PET-OMat-S (machine-learned potential) gives Y-123 (Cu3Ba2YO7) a cell volume per atom of 13.7 Å3/atom. Measurements on Cu3Ba2YO7 (Pmmm) find a volume of 13.24 Å³/atom (diffraction).
LAK predicts that cubic Na-Sn compound NaSn2 [Fd-3m, No. 227] has a calculated band-gap energy of 0.00 eV.
LDA+U predicts that rhombohedral magnesium iron oxide (MgFeO3) [R-3, No. 148] has a total magnetic moment per atom of 0.80 Bohr magnetons per atom.
PBEsol predicts that Hf3Ni2Si3 [Cmcm] (+1.2% biaxial strain in the (100) plane) has a cell volume per atom of 15.1 Å3/atom. When unstrained Hf3Ni2Si3 (Cmcm) is measured, the volume is 15.35 Å³/atom (diffraction).
PET-OMat-S+D3(BJ) (machine-learned potential) gives BaSrTiSnO6 [Pmmm] (at 2.5 GPa) (remark: without LO-TO splitting) a highest phonon wavenumber at q = 0 (without LO–TO splitting) of 770 1/cm.
r2SCAN gives Ni2FeSi [Fm-3m] (on the lattice of Ru2FeSi) a DOS near EF (about ±0.2 eV) of 0.649 states/eV per atom, a Fermi velocity averaged over the Fermi surface of 4.132 10⁵ m/s, a DOS spin polarization near EF of -34.86 % and a largest on-site spin moment of 3.188 μB.
PBE predicts that trigonal Al4In2AsPSb4 [P3m1, No. 156] (+1.12% shear strain between [1-100] and [11-20]) has an E(ε) − E(0) of 0.195 meV per atom and a shearing stress (τ) of 0.246 GPa.
PBEsol gives rhombohedral ordered Ga0.5Al0.5P [R3m, No. 160] (-1.5% biaxial strain in the (11-20) plane) a length of lattice vector a of 3.824 Å, a c-axis lattice parameter of 18.61 Å, a crystallographic density Dx of 3.312 g/cm3, a mean nearest-neighbour (NN) spacing of 2.339 Å, a shortest center-to-vertex distance in the Ga coordination polyhedron of 2.339 Å and a maximum first-shell Ga–neighbour separation r_max of 2.355 Å.
PBEsol gives rhombohedral Be-Mn-Au-Li compound Be3MnAu3Li [R3, No. 146] a crystallographic density Dx of 10.98 g/cm3, a mean nearest-neighbour (NN) spacing of 2.427 Å, a length of lattice vector a of 6.836 Å, a c-axis lattice parameter of 7.618 Å and an average of the 10 shortest interatomic distances from the Li site of 2.636 Å.
PBE gives orthorhombic molybdenum titanium sulfide (MoTiS4) [Cmmm, No. 65] a calculated band-gap energy of 0.00 eV.
PBEsol gives cristobalite-type BPO4 (-0.8% biaxial strain in the (001) plane) a softest optical mode frequency at q = 0 (negative if unstable) of 227.3 1/cm, a direction-averaged optical dielectric constant of 2.649, a direction-averaged n(0) of 1.628 and an optical anisotropy Δn (ne − no) of 0.010. In experiments on unstrained BPO4 (I-4), the size of the birefringence is 0.0052 (at 1014 nm). In experiments on unstrained BPO4 (high-cristobalite type, I-4), the refractive index is 1.597 (at 589 nm, mean index). In experiments on unstrained BPO4 (tetragonal I-4), the electronic permittivity is 2.7 (single crystal, in the basal plane, 300 K, FTIR reflectivity).
PBEsol predicts that zinc-blende SiC (+3% uniaxial strain along [110]) has a conduction-band effective mass of 0.30 m₀. Experimentally, unstrained SiC (zincblende, F-43m) has an electron mass of 0.31 m_e.
r2SCAN gives orthorhombic YSe2VO8 [Aem2, No. 39] a largest on-site spin moment of 0.000 μB.
optB88-vdW predicts that monoclinic ordered Sn0.25Ge0.75O2 [P2, No. 3] (-1% uniaxial strain along [001]) has a cell volume per atom of 10.2 Å3/atom.
PBE predicts that monoclinic In2Cu2Se3S [C2, No. 5] (+0.8% uniaxial strain along [010]) has a maximum first-shell Cu–neighbour separation r_max of 2.462 Å.
PBEsol gives wurtzite GaP (remark: without LO-TO splitting) a highest phonon wavenumber at q = 0 (without LO–TO splitting) of 369 1/cm. In the lab, GaP (zinc blende, F-43m) shows a highest zone-centre phonon of 367.3 cm⁻¹ (300 K, Raman scattering).